Simulation summary

Within DFT-PBEsol, trigonal Pd2SbTe3 (P-3m1) is found to have a ΔE_f of -0.3 eV atom⁻¹. triclinic In4Hf2SnO12 (P1) was studied in SCAN, where its calculated smallest direct gap equals 2.684 eV. tetragonal Hf4WN4 (I4/m) (+1.2% (100) biaxial strain) was studied in DFT-PBEsol, where its atomic volume equals 12 Å³ per atom. Within DFT-PBEsol, orthorhombic RhAgPtNiAl4 (Pmmm) is found to have a compression modulus of 169 GPa. Within DFT-PBEsol, tetragonal NaFeS2 (I-42d) is found to have an atomic volume of 22 Å³ per atom. Experiment gives NaFeS2 (I222) a volume of 22.84 Å³/atom (diffraction). TiMo3S2Te6 (P3m1) (at 1.5 GPa) was studied in r2SCAN+rVV10, where its length of lattice vector a equals 3.455 Å, its unit cell dimension c equals 26.84 Å, its ρ equals 6.973 g/cc, its mean nearest-neighbour distance equals 2.630 Å, its shortest Te nearest-neighbour distance equals 2.701 Å and its maximum first-shell bond length around tellurium equals 2.730 Å. tetragonal In8O8Te3S (P4/mmm) was studied in MACE-MPA-0 (machine-learned potential), where its frequency of the lowest Γ-point optical mode (negative values denote imaginary frequencies) equals -128.1 1/cm. monoclinic FePtCuNi2 (Pm) (Pm configuration, 43% heteroatomic pairs) was studied in EAM (force field), where its atomic volume equals 12 Å³ per atom. monoclinic Ca3Ga4Pb2 (C2/m) was studied in mBEEF, where its density of states within about 0.2 eV of the Fermi energy equals 0.317 states/eV per atom. Within DFT-PBEsol, monoclinic Co2Pd2Ni3 (Cm) is found to have a frequency of the lowest Γ-point optical mode (negative values denote imaginary frequencies) of 123.3 1/cm. tetragonal ScAg2O4 (I41/a) (+2% (001) biaxial strain, out-of-plane dimension fixed) was studied in DFT-r2SCAN, where its E(ε) − E(0) equals 9.560 meV per atom and its avg. in-plane stress (+ = tension) equals 6.737 GPa. Within r2SCAN+rVV10, trigonal GeSb4STe6 (P-3m1) is found to have a ΔE_f of -0.1 eV atom⁻¹.